Calculated properties

| compound | space group | case | functional | remark | result | measured |
|---|---|---|---|---|---|---|
| Pd$_2$Si$_4$TiZr | #6 | under biaxial strain of +1% in the (100) plane | PET-OMAD-S (machine-learned potential) | - | atomic volume 15.5 Å^3/atom | - |
| wurtzite HgTe | #186 | P = 0.5 GPa | MS2 | - | atomic volume 33.9 Å^3/atom | HgTe (F-43m) at ambient pressure: volume 34.01 Å³/atom (diffraction) |
| Al$_2$NP | #187 | - | DFT (LDA) | - | electron band mass 0.13 mₑ | - |
| spinel FeNi$_2$S$_4$ | - | under biaxial strain of -1.5% in the (110) plane | DFT (PBEsol) | - | D$_{calc}$ 5.142 g/cc; nearest-neighbor distance averaged over all atoms 2.124 Å; shortest bond length from S to its first coordination sphere 2.074 Å; maximum distance from S to its first-shell neighbors 2.259 Å; strain perpendicular to the (110) plane 1.629 % | unstrained FeNi2S4 (violarite, spinel type, Fd-3m): density 4.725 g/cm³ (298 K, X-ray diffraction) |
| HfO$_6$Sr$_2$Zr | #87 | - | DFT (LDA) | - | electron band mass 0.65 mₑ | - |
| SnGe2Si3N8 | Pm | +2.4% biaxial strain in the (001) plane | DFT (PBEsol) | - | atomic volume 12.3 Å^3/atom | - |
| CHfNZr | #8 | - | DFT (r2SCAN) | - | electronic density of states near the Fermi level (within about 0.4 eV) 0.291 states/eV per atom | - |
| 6H-CdI$_2$ | #164 | - | PET-OMAD-S+D3(BJ) (machine-learned potential) | - | atomic volume 32.3 Å^3/atom | CdI2 (P3m1): volume 35.45 Å³/atom (diffraction) |
| BaCl$_2$F$_2$Hg | #166 | - | DFT (PBE) | - | calculated band gap E$_g$ 1.96 eV | - |
| MoO$_8$V$_3$ | #12 | under biaxial strain of -0.75% in the (001) plane | DFT (r2SCAN) | - | unit-cell parameter a 9.150 Å; unit cell dimension b 5.725 Å; unit-cell edge length c 4.645 Å; D$_{calc}$ 5.143 g/cc; nearest-neighbor distance averaged over all atoms 1.931 Å; shortest bond length from V to its first coordination sphere 1.929 Å | - |
| BaHfO$_6$SrTi | #216 | under biaxial strain of -2.25% in the (001) plane | DFT (PBEsol) | - | strain energy per atom 17.63 meV per atom; average in-plane stress (σ$_{xx}$ + σ$_{yy}$)/2 (tensile > 0) -9.816 GPa | - |
| Al$_7$GaN$_8$ | #8 | P = 7.5 GPa | CHGNet 0.3.0 (machine-learned potential) | - | atomic volume 10.4 Å^3/atom | - |
| B2 GaRu | #221 | - | DFT (PBEsol) | without LO-TO splitting | highest optical phonon frequency at Γ 223 cm-1 | - |
| zinc-blende GeC | F-43m | - | DFT (r2SCAN) | - | calculated band gap E$_g$ 1.89 eV | - |
| C$_6$Si$_5$Zr | #156 | fixed TiSi$_5$C$_6$ cell | GFN1-xTB (tight binding) | - | calculated band gap E$_g$ 0.98 eV | - |
| LiPS$_3$ | #12 | [010] axis strained by +2%, remaining dimensions unchanged | HSE06@PBE | - | calculated minimum vertical band gap 3.210 eV | - |
| orthorhombic La$_2$O$_7$Ti$_2$ | #36 | under biaxial strain of +1% in the (001) plane | DFT (PBEsol) | - | strain energy per atom 1.722 meV per atom; average in-plane stress (σ$_{xx}$ + σ$_{yy}$)/2 (tensile > 0) 2.229 GPa | - |
| AlCu$_2$InO$_4$ | #164 | P = 3 GPa | DFT (PBE) | - | atomic volume 12.0 Å^3/atom | - |
| PtSn$_2$ | #164 | - | PBE+D3(BJ) | - | bulk modulus B$_0$ 69 GPa | - |
| NbO$_6$Sr$_2$Ti | #123 | under biaxial strain of -1.2% in the (110) plane | DFT (PBEsol) | - | electronic density of states near the Fermi level (within about 0.2 eV) 0.203 states/eV per atom; strain energy per atom 4.979 meV per atom; average in-plane stress (σ$_{xx}$ + σ$_{yy}$)/2 (tensile > 0) -5.158 GPa | - |
| HgS$_2$Te$_2$Zn$_3$ | #156 | - | PET-OMAD-S (machine-learned potential) | - | bulk modulus B$_0$ 53 GPa | - |
| L10 GaTi | - | under uniaxial strain of -2.4% in the [001] direction | MACE-MPA-0 (machine-learned potential) | - | atomic volume 15.6 Å^3/atom | - |
| Sb$_2$SnTe$_6$Zn$_2$ | #160 | - | rev-vdW-DF2 | - | D$_{calc}$ 5.981 g/cc; nearest-neighbor distance averaged over all atoms 2.877 Å; unit-cell parameter a 4.336 Å; unit-cell edge length c 64.39 Å; average distance from the Zn site to its 3 nearest neighbors 2.596 Å | - |
| Ca5Cr2Hg | Ibam | - | DFT (PBE) | - | net magnetic moment μ 0.00 Bohr magnetons per atom | - |